r²SCAN gives triclinic CuMnO$_2$ (space group No. 2) (under uniaxial strain of +1% in the [100] direction) a m$_e$* of 1.03 m₀.
r²SCAN predicts that Ti3ZnN2 (space group P63/mmc) has a V/N of 12 A^3/atom.
PBEsol predicts that tetragonal Tl$_2$GeClBr$_5$ (space group No. 107) has a m$_e$* of 0.23 m₀.
WC predicts that cubic MgTi$_3$N (space group No. 221) has a calculated E$_g$ of 0.0 eV.
HSE06 gives tetragonal ordered Mg$_{0.5}$Cd$_{0.5}$Zn$_2$Rh$_4$Si (space group No. 139) (applied [001]–[100] shear of +1.5%) a calculated E$_g$ of 0.0 eV.
In experiments on CuWO4 (P-1), the ordered moment is 0.67 μB (for Cu). HSE06 gives triclinic copper tungstate a largest single-site spin moment (m$_{max}$) of 0.768 μ_B.
PET-OMat-S (machine-learned potential) gives cubic YFe$_2$ (space group No. 227) (remark: without LO-TO splitting) a highest optical phonon frequency at Γ of 228 1/cm.
PBEsol gives tetragonal VPd$_5$As (space group No. 123) a frequency of the lowest Γ-point optical mode (negative values denote imaginary frequencies) of 99.20 1/cm.
PBEsol+DMFT gives orthorhombic MnFe$_8$Ni$_3$ (space group No. 47) a largest long-lived d-shell local moment in the paramagnetic state of 3.029 μ_B and a maximum equal-time d-shell moment of 3.329 μ_B.
PBEsol predicts that monoclinic ordered Ba$_{0.5}$Sr$_{0.5}$O$_2$ (space group No. 12) (under 12 GPa pressure) has a median optical transition energy of 9.942 eV.
In experiments on LaGaO3 (Pnma), the band gap is 4.4 eV. HSE06 predicts that cubic lanthanum gallate (space group No. 221) has a calculated minimum direct band gap of 5.010 eV and a median optical transition energy of 9.685 eV.
PBEsol predicts that Y3CuO (space group P4/mbm) has a second-order elastic constant C$_{33}$ of 158.1 GPa, a second-order elastic constant C$_{44}$ of 45.06 GPa, a Poisson's ratio (Voigt–Reuss–Hill average) of 0.271, a polycrystalline longitudinal elastic wave velocity v$_l$ of 5.101 km s⁻¹, a shear sound speed (polycrystalline) of 2.860 km s⁻¹ and a θ$_D$ from the mean sound velocity of 350.9 K.